First-principles data

## In5P3As2 [I-4m2]
GGA-PBEsol results
bulk modulus: 62 GPa

## Pb3Ga2O6 [I4/mmm]
r²SCAN results
formation energy: -1.4 eV/atom

## PtRh2Zn [Cmmm]
SCAN+rVV10 results
theoretical band gap: 0.0 eV

## FeNi4 [Immm]
SCAN results
remark: doubtful: it includes the strain energy of another functional's geometry
formation energy: -0.1 eV/atom

## FrCsAgGaF6 [F-43m]
DD-PBE0 results
theoretical band gap: 7.1 eV

## Ba2Zn2PSbF2 [P4mm]
PET-MAD-S 1.6 (machine-learned potential) results
shear modulus (Hill average): 28.75 GPa
Young's modulus (Hill average): 72.65 GPa
elastic constant C11: 103.4 GPa
elastic constant C12: 19.56 GPa
elastic constant C13: 36.97 GPa
elastic constant C33: 69.57 GPa

## Ruddlesden-Popper Sr2TiO4, +3% shear deformation between [100] and [001]
r²SCAN results
static dielectric constant: 59
expt.: unstrained Sr2TiO4 (Ruddlesden-Popper n=1, I4/mmm): static permittivity 37.4 (ceramic, 300 K, dielectric measurement)

## rhombohedral KNbO3
HSE results
volume: 13 Å³/atom
expt.: KNbO3 (P4mm): volume 12.98 Å³/atom (diffraction)

## TiV2Sn [Ama2], on the lattice of TiNb2Sn
GGA-PBEsol results
density of states within about 0.2 eV of the Fermi level: 1.716 states/eV per atom
spin polarisation near the Fermi level: -18.96 %
largest spin moment on one atom: 0.488 μB

## Pb2TiNbO6 [P4/mmm], under biaxial strain of +1% in the (001) plane
CHGNet 0.3.0 (machine-learned potential) results
volume: 13 Å³/atom

## Al2B3As3Sb2 [Imm2], at 16 GPa
mBEEF results
volume: 17 Å³/atom

## YNbSe4 [C2/c], under biaxial strain of +1% in the (010) plane
HSE results
theoretical smallest direct gap: 0.682 eV
energy relative to the unstrained cell: 1.959 meV/atom
mean in-plane stress, positive in tension: 1.259 GPa

## Co2PtAl3 [P4/mmm]
r²SCAN results
density of states within about 0.2 eV of the Fermi level: 0.272 states/eV per atom

## PbSi3CGe3 [Pmm2], +3.6% biaxial strain in the (100) plane
vdW-DF3-opt2 results
volume: 22 Å³/atom

## MgCd2Se3 [Cmc2_1], under biaxial strain of -2% in the (001) plane
HSE results
theoretical band gap: 2.2 eV

## HfTiMnRu [P4mm]
r²SCAN results
lowest optical phonon at the zone centre (negative if imaginary): 123.9 cm⁻¹

## V6CuPd [Pm-3]
SevenNet-0 (machine-learned potential) results
bulk modulus: 182 GPa

## Au2CaSiTe4 [I-42m]
PET-OMat-S (machine-learned potential) results
formation energy: -0.4 eV/atom

## CoPd3 [P4/mmm], under biaxial strain of -2% in the (001) plane
GGA-PBEsol results
remark: without LO-TO splitting
highest zone-center phonon: 259 cm-1

## TiNiPd2 [P4/mmm]
DFT-LDA results
formation energy: -0.6 eV/atom

## Ti4NiCu [P4/mmm]
EAM (force field) results
remark: doubtful: it relaxed to a cell whose proportions differ from the given one's by over 8%
bulk modulus: 114 GPa

## Ga5As4Sb [I-4m2]
PET-OMAD-S (machine-learned potential) results
elastic constant C44: 46.21 GPa
Poisson's ratio (Hill average): 0.249
Vickers hardness (empirical estimate): 5.361 GPa
longitudinal speed of sound in a polycrystal: 4.448 km/s
transverse speed of sound in a polycrystal: 2.571 km/s
elastic Debye temperature: 295.4 K

## cubic RbCaBr3
r²SCAN results
volume: 37 Å³/atom

## Ba2ScBiO6 [Fm-3m]
WC results
formation energy: -2.5 eV/atom